Simulation summary

When orthorhombic OSn (Cmc2₁, no. 36) (P = 6 GPa) is calculated with PBE+D3(BJ), the length of lattice vector a is 4.566 Å, the lattice parameter b is 4.867 Å, the lattice parameter c is 11.12 Å, the density is 7.239 g/cm³, the average nearest-neighbor distance is 2.153 Å and the distance from oxygen to the closest atom in its first coordination shell is 2.152 Å. In experiments on OSn (Cmc21), a = 5, b = 5.72, c = 11.12 Å (diffraction, on the paper's own axes). In experiments on OSn (tetragonal, P4/nmm) at ambient pressure, the density is 6.446 g/cm³.
We ran optB88-vdW on WTaS2Se2 (P3m1) and found that its DOS within ~0.4 eV of EF is 0.346 states/eV per atom.